DFT results

Within optB86b-vdW, Ca5(BO3)3F [Cm] is found to have a formation energy of -3.17 eV/atom.
orthorhombic LaInO₃ [Pnma, No. 62] was studied in HSE06 hybrid DFT, where its a equals 5.940 Å, its b equals 8.242 Å and its c equals 5.716 Å. As measured, LaInO3 (Pnma) has a = 5.92, b = 8.2, c = 5.71 Å (polycrystal, 95% dense, powder X-ray diffraction, on the paper's own axes).
Within LAK, PdCrO₂ [R-3m, No. 166] is found to have a stiffness matrix element C33 of 494 GPa, a stiffness matrix element C44 of 44.8 GPa and a stiffness matrix element C66 of 81.1 GPa.
Within revPBE, beta-NaBH₄ [P4₂/nmc, No. 137] is found to have a bulk modulus B_0 of 15 GPa. When it is measured, the bulk modulus is 22.2 GPa (tetragonal).
hawleyite (CdS) was studied in r2SCAN+D3, where its bulk modulus B_0 equals 63 GPa. When CdS (P63mc) is measured, the bulk modulus is 62 GPa.
Within vdW-DF2, rock-salt LiBr [Fm-3m] (remark: without LO-TO splitting) is found to have an ω_max(Γ) of 109 cm-1. In the lab, LiBr (Fm-3m) shows a highest zone-centre phonon of 171 cm⁻¹ (film, 295 K, far-infrared transmission minimum).
Within DFT-LDA, CaZn2P2 [P-3m1] is found to have a formation energy of -0.75 eV/atom.
Cs2AgF4 [Cmce] was studied in r2SCAN+D3, where its magnetic moment per atom equals 0.14 μ_B/atom. Experimentally, Cs2AgF4 (Cmce) has a saturation moment per atom of 0.1286 μB (saturation magnetization).
Within r2SCAN meta-GGA, C15 GdRh₂ is found to have a binding energy per atom relative to free atoms of 5.69 eV/atom.
Within rVV10, B2 LuPd is found to have a formation energy of -0.92 eV/atom.
Within vdW-DF-cx, kagome Fe₃Sn₂ is found to have a formation energy of -0.01 eV/atom.
W5Si3-type Cr₅Si₃ was studied in r2SCAN0, where its formation energy equals -0.05 eV/atom. In the lab, Cr5Si3 (I4/mcm) shows a formation enthalpy of -280 kJ/mol (298 K).
CsGdCdSe₃ [Cmcm, No. 63] was studied in rev-vdW-DF2, where its theoretical minimum vertical gap between the valence and conduction bands equals 1.37 eV. As measured, it has a band gap of 2.54 eV (single crystal, (001) face).
RbCu₂VS₄ [Ama2, No. 40] was studied in vdW-DF3-opt2, where its theoretical electronic band gap equals 1.08 eV. In experiments on it, the band gap is 1.45 eV (optical measurement).
Within RPBE, BaMgF₄ [Cmc2₁, No. 36] (remark: of the electrons alone, at long wavelengths) is found to have a refractive index of 1.48 and a n_max − n_min of 0.0372. Measurements on BaMgF4 (Cmc21) find a refractive index of 1.4492 (single crystal, at 587.725 nm, least principal value, 295 K).
CrB [Cmcm] was studied in HSEsol, where its local spin moment on Cr equals 1.15 μB.
Within rVV10, ZrSe₃ [P2₁/m, No. 11] is found to have a theoretical minimum vertical gap between the valence and conduction bands of 0.47 eV.
C40 NbSi2 [P6222] was studied in vdW-DF3-opt2, where its mean atomic volume equals 14.7 A^3/atom. In experiments on it, the volume is 14.60 Å³/atom (diffraction).
Within r2SCANh, Sm-211 (BaSm₂CuO₅) is found to have an a of 12.351 Å, a b of 5.746 Å and a c of 7.284 Å. In experiments on BaSm2CuO5 (Pnma), a = 12.405, b = 5.744, c = 7.283 Å (diffraction, on the paper's own axes).
Tm2S3 [Ia-3] was studied in DFT (PBEsol) (remark: 4f levels left out), where its theoretical minimum vertical gap between the valence and conduction bands equals 2.08 eV.
matlockite-type BaClF [P4/nmm, No. 129] was studied in SCAN, where its bulk modulus B_0 equals 50 GPa. In the lab, it shows a bulk modulus of 44 GPa (single crystal, 298 K, ultrasonic pulse echo and Brillouin scattering).
Within HSE06+D3, β-K₂CrO₄ is found to have an a of 7.560 Å, a b of 5.795 Å and a c of 10.251 Å. Experiment gives it a = 5.92 Å (oP28, on the paper's own axes).
Within optB86b-vdW, AlV4S8 [F-43m] is found to have an a of 9.598 Å. In the lab, it shows a = 9.656 Å (X-ray powder diffraction).
orthorhombic LaFeO₃ [Pnma, No. 62] was studied in r2SCAN0 (remark: in its own antiferromagnetic order), where its magnetic moment per atom equals 0.00 μ_B/atom. Experimentally, it has a saturation moment per atom of 0.0088 μB (orthorhombic perovskite, single crystal, in a saturating field, weak ferromagnetic moment of canted antiferromagnet).